At the HSEsol level, a 2D sheet of Zr2TiSnS8 shows a calculated VBM–CBM gap of 1.42 eV.
At the PBEsol level, epsilon-ZrH2 (space group I4/mmm) shows a density of states N(E) averaged over approximately EF ± 0.4 eV of 0.226 states/eV per atom.
At the PBE+D3(BJ) level, a 2D sheet of ZnTiSb2 (space group R3m, #160) (thickness of 3 layers) shows a cleavage energy of 0.58 J/m^2.
According to r²SCAN, the (100) surface plane of PtNiAl2 (space group P21, #4) (9.5 Å slab) has a density of states N(E) averaged over approximately EF ± 0.2 eV of 0.316 states/eV per atom.
According to PBEsol, the (11-20) surface plane of AuCd (space group P-6m2, #187) (9.1 Å slab) has a mean distance to the closest neighbouring atom of 2.788 angstrom, a film thickness t from the outermost nuclear positions of 7.634 angstrom and a separation of the closest pair of atoms of 2.758 angstrom.
Experiment gives undoped CsBr (CsCl type, Pm-3m) a band gap of 7.3 eV (mostly low-temperature values). At the HSE06 level, neutral hydrogen at an interstitial site in CsBr (space group I4/mmm, #139) (32-atom supercell at -1.5% (001) epitaxial strain) shows a calculated largest eigenvalue gap in the neighborhood of the Fermi level of 3.860 eV, a calculated HOMO-LUMO energy gap ΔEHL of 3.860 eV, a net μ_spin per cell of 1 Bohr magnetons and a highest spin moment of any atom of 0.363 Bohr magnetons.
At the PBE+D3(BJ) level, WMo2ReS8 (space group Pm) shows a ΔEf of -0.85 eV per atom.
According to SevenNet-l3i5+D3(BJ) (machine-learned potential), CsKSBr3I3 (space group R3m, #160) has a volume of 36.1 Å³ per atom.
According to LDA, an iron dopant on a molybdenum site in 2H-MoS2 (space group P63/mmc, #194) (sublattice concentration 1/8) (remark: doubtful: it includes the strain energy of another functional's geometry) has a ΔE_sub of 2.90 eV.
According to PBE, the (010) surface plane of PtNiGeSi (space group Pmc21, #26) (5.9 Å slab) (remark: doubtful: it includes the strain energy of another functional's geometry) has an E_surf of 1.61 J/m^2.
According to SevenNet-l3i5+D3(BJ) (machine-learned potential), In5GaAs6 (space group Cm, #8) has a Voigt–Reuss–Hill shear modulus of 22.21 GPa, a Hill Young's modulus EH of 58.82 GPa, a Poisson's ratio (Hill) of 0.324, a Vickers hardness HV from an empirical formula of 3.354 GPa, a polycrystalline longitudinal sound velocity of 3.947 km s⁻¹ and a vt (polycrystal) of 2.014 km s⁻¹.
At the LDA level, SnGe2Sb6S3Te9 (space group Cm, #8) (remark: doubtful: it includes the strain energy of another functional's geometry) shows a ΔE_mix vs. R3m GeSb2STe3 and R3m SnSb2STe3 of 0.387 meV per atom.
According to PBE+rVV10L, a 2D sheet of BiSbTe3 has a calculated largest eigenvalue gap in the neighborhood of the Fermi level of 0.803 eV and a calculated HOMO-LUMO energy gap ΔEHL of 0.803 eV.
According to PBEsol, La2Si3N4O3 (space group P-421m) has a hole effective mass (harmonic mean over directions) of 1.358 m₀.
According to GFN1-xTB (tight binding), a neutral lithium vacancy defect in LiTi3S6 (space group P-3m1, #164) (supercell of 40 atoms) (remark: doubtful: it relaxed to a cell whose proportions differ from the given one's by over 8%) has a density of states N(E) averaged over approximately EF ± 0.4 eV of 0.755 states/eV per atom.
Experimentally, SrMgF4 (P21) has a volume of 13.20 Å³/atom (150 K, diffraction). At the LDA level, SrMgF4 (space group P4/mmm, #123) shows a volume of 12.5 Å³ per atom.
At the WC level, a neutral oxygen self-interstitial in SrWO4 (space group C2/c, #15) (24-atom host supercell, chemical potentials taken from the elemental phases) (remark: doubtful: it includes the strain energy of another functional's geometry) shows an energy of formation of 1.25 eV.
According to PBEsol, La4CuNiO8 (space group Cmmm, #65) has a highest spin moment of any atom of 0.383 Bohr magnetons and a ΔE_mix vs. I4/mmm La2CuO4 and I4/mmm La2NiO4 of 5.831 meV per atom.
At the SevenNet-l3i5 (machine-learned potential) level, a vanadium dopant on a titanium site in TiAl (space group C2/m, #12) (sublattice concentration 1/18) shows a ΔE_sub of 0.46 eV.
According to r²SCAN, a boron dopant on a nitrogen site (site 4 of 4) in WMo7N8 (space group P-6m2, #187) (3.12% B doping) has a density of states N(E) averaged over approximately EF ± 0.4 eV of 0.362 states/eV per atom.
At the LDA level, a (110) film of MnGa (about 9 Å thick ({100} on the underlying cubic axes), with Pt for the outermost Ga) shows a work function φ of 5.18 eV.
According to HSE06, the (11-20) surface plane of Al2NP (space group R3m, #160) (6.9 Å slab) has an ionization energy of 5.73 eV.
At the PBE level, a (11-20) film of CaSi2 (about 10 Å thick, with Ba for the outermost Ca) shows a mean distance to the closest neighbouring atom of 2.620 angstrom, a vertical distance between the top and bottom atoms of 8.757 angstrom and a nearest-neighbour separation between a substitutional atom and the host film of 3.321 angstrom.
At the PBE+D3(BJ) level, a neutral Se-on-Te antisite in Sb2Se2Te (space group R-3m) (35-atom cell, from the pure elements) shows an energy of formation of -0.27 eV.